DFT results

In2AlP3 (space group C2221) by HSE06 -> computed largest gap near EF 2.217 eV, computed energy of the lowest unoccupied state relative to the highest occupied state 2.217 eV
BaCa3Al8 (space group Cm) by r2SCAN -> density of states within about 0.4 eV of the Fermi energy 0.474 states/eV per atom
RhSnPb (space group Ima2) by HSE06 -> computed band gap 0.00 eV
RhAg2Zn5 (space group I4/mmm), (1 0 0) surface, d_slab = 3.9 Å by LDA (remark: doubtful: it includes the strain energy of another functional's geometry) -> specific surface energy 1.73 J/m2
YCoGe2 (space group Cmcm), (100) surface, 10.2 Å film by PBEsol -> density of states within about 0.2 eV of the Fermi energy 0.776 states/eV per atom
CuNiCo6Al4 (space group I4/mmm) by HSE12s (remark: doubtful: the cell isn't fully relaxed) -> net spin moment 0.96 μB/atom
NbNi2 (space group I4/mmm), neutral Nb vacancy defect, 27-atom simulation cell by r2SCAN -> density of states within about 0.4 eV of the Fermi energy 0.816 states/eV per atom
palladium diselenide (space group Pa-3) by PBEsol+DMFT -> largest local d moment surviving at long times in the paramagnet 0.094 μ_B, maximum instantaneous local moment of a d shell 0.893 μ_B
iron monoaluminide (space group Imma), neutral Al vacancy defect, 36-atom simulation cell by PBEsol -> density of states within about 0.4 eV of the Fermi energy 0.835 states/eV per atom, spin polarization near EF -29.31 %, total spin magnetic moment of the cell 31.81 μ_B, maximum local spin moment 2.146 μ_B
RuAl2 (space group I4/mmm), Hg dopant on an Al site, Hg doping level: 5.56% by HSE06 -> computed largest gap near EF 0.260 eV, computed energy of the lowest unoccupied state relative to the highest occupied state 0.000 eV; vs measured: undoped RuAl2 (Fddd): band gap 0.3 eV (polycrystal, 95% dense, Arrhenius fit of resistivity above 500 K)
TiCo2Al2 (space group I4/mmm), Nb dopant on a Ti site, 1 out of 5 by PBEsol (remark: doubtful: the average over energy may be far from the value at the Fermi level itself, and can even change the other way) -> density of states within about 0.4 eV of the Fermi energy 0.905 states/eV per atom, spin polarization near EF -30.85 %
Ta4Mn5Al (space group P4/mmm), neutral Al vacancy, 40-atom cell, from the pure elements by PBEsol -> energy of formation 3.72 eV
TaTiCo6 (space group Cmmm) by RPA@PBEsol (remark: doubtful: it includes the strain energy of another functional's geometry) -> TiCo3–TaCo3 mixing energy (I4/mmm endmembers as reference) -26.55 meV/atom
Mg4Zn4S7Se (space group Pm), neutral S vacancy defect (site 6 of 7), 32-atom simulation cell by HSE06 -> computed largest gap near EF 2.403 eV, computed energy of the lowest unoccupied state relative to the highest occupied state 2.403 eV
AgInTeSe (space group I212121) by HSE06 -> computed band gap 0.98 eV
Au7CdInGa2 (space group C2) by PBEsol -> formation enthalpy -0.14 eV per atom